First-principles data

Compound & Symmetry & System & Functional & Average volume per atom [Å3/atom] & measured \\
\hline
In$_{2}$NP & No. 187 & - & LDA & 22.9 & - \\
marcasite-type RuP$_{2}$ & No. 58 & - & LDA & 14.2 & volume 14.42 Å³/atom (diffraction) \\
ordered Sn$_{0.5}$Si$_{0.5}$O$_{2}$ & No. 3 & - & PET-MAD-S 1.6+D3(BJ) (machine-learned potential) & 14.5 & - \\
GaAl$_{2}$Sb$_{3}$ & No. 156 & +2.4% equibiaxial strain in (10$\bar{1}$0) & r2SCAN+D3(BJ)-ATM+SOC & 29.9 & - \\
ZrTiCN & No. 123 & - & MACE-MPA-0 (machine-learned potential) & 11.3 & - \\
Li$_{2}$SbNbO$_{6}$ & No. 148 & +0.75% uniaxial deformation along [0001] & PBE & 11.1 & - \\
K$_{2}$HfF$_{6}$ & No. 225 & - & PBE & 18.5 & - \\
MoSSe & No. 186 & +2.4% equibiaxial strain in (0001) & PBE+D3(BJ) & 19.1 & - \\
LaNbO$_{4}$ & No. 115 & - & LDA & 12.2 & LaNbO4 (C2/c): volume 13.95 Å³/atom (diffraction) \\
c-BN & - & - & PBE+D3(BJ) & 5.9 & volume 5.91 Å³/atom (diffraction) \\
HgCdSe2 & P3m1 & at 4 GPa & Stillinger-Weber (force field) & 26.1 & - \\
Lu$_{2}$Zn$_{17}$ & No. 166 & - & PBE & 15.9 & volume 15.85 Å³/atom (diffraction) \\
ordered Hf$_{0.6}$Zr$_{0.4}$N & No. 71 & -3% uniaxial deformation along [010] & PET-OMAD-S (machine-learned potential) & 11.3 & - \\
hexagonal ZnSe & - & - & PBE+D3(BJ) & 22.9 & volume 22.39 Å³/atom (diffraction) \\
SiO$_{2}$ & No. 33 & - & PBEsol & 15.2 & SiO2 (P3221): volume 12.54 Å³/atom (diffraction) \\
Pt & Fm-3m & - & GFN1-xTB (tight binding) & 17.3 & volume 15.08 Å³/atom (diffraction) \\